Calculated properties

Calculations on BaSr2RuSb2O6 (P3m1) (+2% biaxial strain in the (0001) plane) with PBEsol+DMFT yield a maximum PM-phase persistent d-shell moment of 0.055 μB, a largest instantaneous d-shell magnetic moment of 0.999 μB and a QP mass enhancement of 1.034.

Calculations on Ta2Ir (I4/mmm, no. 139) (-2% uniaxial strain along [001]) with MN12-L yield a calculated bandgap of 0.0 eV.

Calculations on NdPd2Sn2 (I4/mmm, no. 139) (-3% uniaxial strain along [100], other dimensions held) with PBEsol+SOC (remark: doubtful) yield an average DOS within approximately ±0.2 eV of the Fermi level of 1.932 states/eV per atom.

With r²SCAN, we obtain for HfTi7S8 (P-6m2, no. 187) a formation energy per atom of -1.7 eV per atom.

With HSE, we obtain for ScAlO3 (R-3c, no. 167) a calculated direct band gap of 5.801 eV.

Calculations on Cs2UBr6 (Fm-3m) with r²SCAN (remark: doubtful: the cells may be in different spin or electronic states, so their differences needn't come from the stated change) yield an average DOS within approximately ±0.2 eV of the Fermi level of 0.947 states/eV per atom and a maximum site-projected spin moment of 1.998 μB.

With PET-OMat-S (machine-learned potential), we obtain for MnRh2Al4 (R-3m, no. 166) (remark: without LO-TO splitting) a highest optical phonon frequency at Γ of 350 cm^-1.

Calculations on C5H5N3S (P-1, no. 2) with r²SCAN+D3(BJ) yield a formation energy per atom of 0.0 eV per atom.

With HSE, we obtain for Y2TaNbO8 (P2) an onset energy of strong light absorption (abs. coeff. 10/μm) of 5.794 eV, a reflectivity R(λ = 589 nm) of 13.70 %, a n(589 nm) of 2.175, a k at 589 nm of 0.000, a n(193 nm) of 3.060 and a k at 193 nm of 0.785.

With r²SCAN, we obtain for Li4UO5 (I4/m, no. 87) (+0.75% biaxial strain in the (001) plane) a strain energy E_s of 0.543 meV/atom and an average in-plane normal stress (+ tensile, − compressive) of 1.142 GPa.

Calculations on CoSn (C2/m, no. 12) with HSE12 yield a calculated bandgap of 0.0 eV. Measurements on CoSn (P6/mmm) find a band gap of 0 eV (metallic, no gap).

Calculations on K3AsS4 (I-42m) with r²SCAN yield a volume of 35 A^3/atom.

With evGW0@r²SCAN, we obtain for Cs2NaLi2Br5 (P1, no. 1) (+1.5% uniaxial strain along [100]) (remark: doubtful: the cell's symmetry or starting geometry may have kept it from a lower structure) a calculated bandgap of 7.1 eV.

With r²SCAN, we obtain for CaPdP (P63/mmc, no. 194) (+1% biaxial strain in the (10-10) plane) a c lattice constant of 8.468 Å, a mass density of 4.859 g/cm3, a mean nearest-neighbour distance of 2.608 Å, a shortest Ca nearest-neighbour distance of 3.138 Å, a maximum distance from Ca to its first-shell neighbors of 3.173 Å and a strain perpendicular to the (10-10) plane of -0.693 %.

With GGA-PBEsol, we obtain for Mg6MnAs2 (P-62m, no. 189) (+1.5% uniaxial strain along [0001], other dimensions held) an average DOS within approximately ±0.2 eV of the Fermi level of 0.596 states/eV per atom, a near-E_F spin polarization of -50.32 %, a maximum site-projected spin moment of 3.429 μB, a MAE (positive for easy axis) of -0.003 meV/atom, a volumetric magnetocrystalline anisotropy K_mc (positive for easy axis, negative for easy plane) of -0.026 MJ/m³ and an orbital magnetic moment of the most magnetic element of 0.031 μB.

Calculations on BiCuO2 (R-3m, no. 166) with GAM yield a hole effective mass (harmonic mean over directions) of 1.599 m_0, a G_Hill of 23.35 GPa, a Hill Young's modulus E_H of 64.38 GPa, an elastic stiffness constant C11 of 122.9 GPa and an elastic stiffness constant C12 of 53.27 GPa.